First-principles data

| compound | symmetry | system | functional | remark | formation energy [eV/atom] | observed |
|---|---|---|---|---|---|---|
| Ga2B2N2SbAs | Pm | - | r2SCAN | - | -0.13 | - |
| defect chalcopyrite CdAl2Te4 | - | - | PET-OMAD-S (machine-learned potential) | - | -0.40 | - |
| Ga6P5N | P31m | - | revPBE+D3(BJ) | doubtful: it includes the strain energy of another functional's geometry | -0.37 | - |
| CoCu3 | Pm-3m, No. 221 | - | RPBE | - | 0.18 | - |
| Y2GeI2 | R-3m, No. 166 | two-dimensional structure, layer count 1 | PBE+D3(BJ) | - | -1.41 | - |
| TiTaRuCo | P4mm, No. 99 | - | PET-OMat-S (machine-learned potential) | - | -0.40 | - |
| Pt2SSe2Te | P3m1 | - | MACE-MPA-0 (machine-learned potential) | doubtful: it includes the strain energy of another functional's geometry | -0.30 | - |
| CsRbSnBr4Cl2 | I-4m2, No. 119 | - | LDA | - | -1.63 | - |
| HfTiO4 | Pc, No. 7 | - | PBEsol | - | -3.33 | HfTiO4 (orthorhombic alpha-PbO2 type, disordered, Pbcn): formation enthalpy = -2034 kJ/mol, or -3.513 eV/atom (powder, 298 K, oxide-melt solution calorimetry with tabulated oxide enthalpies) |
| rutile TiO2 | - | - | LDA | - | -3.45 | formation enthalpy = -944 kJ/mol (rutile, 298 K) |
| In2GaAl2P5 | R3m, No. 160 | - | PBE | doubtful: it includes the strain energy of another functional's geometry | -0.39 | - |
| YTeF | P4/nmm, No. 129 | - | PET-MAD-S 1.6 (machine-learned potential) | - | -2.85 | - |
| Sc4Ga3AlN8 | Cm, No. 8 | - | PBE | doubtful: it includes the strain energy of another functional's geometry | -1.06 | - |
| CaSiGe | R3m | - | PET-OMat-S (machine-learned potential) | - | -0.42 | - |
| Bi4AsSe4Br | C2/m | - | PBE+D3 | doubtful: it includes the strain energy of another functional's geometry | -0.31 | - |
| Bi2O2Se | I4/mmm, No. 139 | - | LAK | doubtful: it includes the strain energy of another functional's geometry | -1.06 | formation enthalpy = -438 kJ/mol, or -0.907 eV per atom (give or take 0.035, at 298 K, from decomposition pressures) |